When the (010) surface of orthorhombic AgMg2Sr (No. 63) (Sr-terminated, with 2 Mg beneath) is calculated with r2SCAN, the workfunction is 2.54 eV. We ran r2SCAN on the (20-1) surface of monoclinic Pd3Te4 (No. 12) (Te-terminated, with Pd beneath) and found that its workfunction is 4.87 eV. We ran r2SCAN on the (01-12) surface of 57R-SiC (R3m) (ending in C (out of Si4C4) over SiC (out of Si3C3), half a plane of Si4C4, half a plane of Si4C4, Si4C4, Si3C3 (out of Si4C4) and Si3C3) and found that its workfunction is 4.84 eV. Measurements on SiC (hexagonal (listed as wurtzite), P63mc) find a work function of 4.4 eV. When the (10-11) surface of rhombohedral Al9Ni3Y (No. 155) (Al-terminated, with Ni beneath) is calculated with r2SCAN, the workfunction is 4.63 eV. When the (100) surface of tetragonal Ni6Si6Y (No. 117) (Ni-terminated, with Si, Si, Ni and NiSi beneath) is calculated with r2SCAN, the workfunction is 4.88 eV. We ran r2SCAN on the (001) surface of tetragonal MnPt (No. 123) (terminated by a half-occupied layer of Mn, with Pt beneath) and found that its workfunction is 3.87 eV. When the (101) surface of tetragonal Fe7N2Sn (No. 123) (Fe2N-terminated, with 2 Fe beneath) is calculated with r2SCAN, the workfunction is 4.07 eV. When the (010) surface of BaPd2Bi2 (P21/m) (ending in BaPd2Bi2 over BaPd2Bi2) is calculated with r2SCAN+rVV10, the workfunction is 3.82 eV. When the (001) surface of Zr5Sb3 (Pnma) (ending in Sb over Zr) is calculated with r2SCAN, the workfunction is 3.85 eV. When the (101) surface of tetragonal Cu3Si (No. 139) (terminated by a half-occupied layer of Cu, with Si, Cu and Cu beneath) is calculated with r2SCAN, the workfunction is 4.66 eV. When the (001) surface of tetragonal Si2Y (Si-terminated, with Y beneath) is calculated with r2SCAN, the workfunction is 4.49 eV. In the lab, Si2Y (phase not stated) shows a work function of 3.26 eV. When the (101) surface of beta-Ge2Mo (Ge-terminated, with Mo beneath) is calculated with r2SCAN, the workfunction is 4.94 eV. We ran r2SCAN on the (110) surface of tetragonal CaIrZn3 (No. 129) (terminated by a half-occupied layer of CaZn, with IrZn2 beneath) and found that its workfunction is 2.69 eV. When the (101) surface of tetragonal ordered W0.5Mo2.5Al (No. 115) (terminated by a half-occupied layer of Al, with 2 Mo beneath) is calculated with r2SCAN, the workfunction is 4.45 eV. We ran r2SCAN on the (110) surface of orthorhombic NdZn2 (No. 74) (Zn-terminated, with Nd beneath) and found that its workfunction is 3.27 eV. When the (001) surface of monoclinic Mn3O8Zn3 (No. 12) (Mn-terminated, with Zn beneath) is calculated with r2SCAN, the workfunction is 2.47 eV. When the (010) surface of monoclinic Au2Ba8NiPd (No. 10) (Ba2Pd-terminated, with Ba2Au beneath) is calculated with r2SCAN, the workfunction is 2.30 eV. When the (001) surface of tetragonal Pd2Sb2Sr (No. 129) (Pd-terminated, with 2 Sb beneath) is calculated with r2SCAN, the workfunction is 4.36 eV. When the (100) surface of orthorhombic IrSi (Si-terminated, with 2 Ir beneath) is calculated with r2SCAN, the workfunction is 5.01 eV. Experimentally, IrSi (Pnma) has a work function of 5.08 eV (photoemission in UHV). We ran r2SCAN+rVV10 on the (10-10) surface of hexagonal BaPtSb (No. 187) (Ba-terminated, with Sb beneath) and found that its workfunction is 1.94 eV. When the (010) surface of orthorhombic Au2BiSr2 (No. 65) (terminated by a half-occupied layer of Bi, with Sr beneath) is calculated with r2SCAN+rVV10, the workfunction is 4.19 eV. When the (001) surface of Y3Ag2Zn9 (Immm) (ending in 2 Zn over 2 Zn and Y) is calculated with r2SCAN, the workfunction is 4.57 eV. We ran r2SCAN on the (110) surface of Er2Pd2In (P4/mbm) (ending in half a plane of In over Er) and found that its workfunction is 3.91 eV. We ran r2SCAN on the (001) surface of tetragonal ordered Zr0.5Ti0.5SiSe (No. 99) (Se-terminated, with Ti beneath) and found that its workfunction is 5.12 eV. We ran r2SCAN on the (110) surface of monoclinic Pd2RhTe4 (No. 12) (Te-terminated, with Pd beneath) and found that its workfunction is 4.90 eV. When the (101) surface of tetragonal LuSbZr (No. 139) (terminated by a half-occupied layer of Zr, with Lu beneath) is calculated with r2SCAN, the workfunction is 3.17 eV. When the (021) surface of monoclinic BaIn11Mg (No. 12) (In-terminated, with In and MgIn3 beneath) is calculated with r2SCAN, the workfunction is 3.99 eV. We ran r2SCAN on the (010) surface of orthorhombic Al5Ca2Cu5 (No. 47) (terminated by a half-occupied layer of Al, with CaCu2Al beneath) and found that its workfunction is 4.02 eV. We ran r2SCAN on the (110) surface of ullmannite-type PdSSb (S-terminated, with Pd2SbS beneath) and found that its workfunction is 5.19 eV. When the (100) surface of tetragonal Au3GeSr (No. 129) (terminated by 2 Au, with SrAuGe beneath) is calculated with r2SCAN, the workfunction is 4.65 eV. When the (10-11) surface of CSnTi2 MAX phase (No. 194) (Sn-terminated, with Ti and C beneath) is calculated with r2SCAN, the workfunction is 4.01 eV. We ran r2SCAN+rVV10 on the (001) surface of tetragonal AsCa2 (No. 139) (Ca-terminated, with As beneath) and found that its workfunction is 2.03 eV.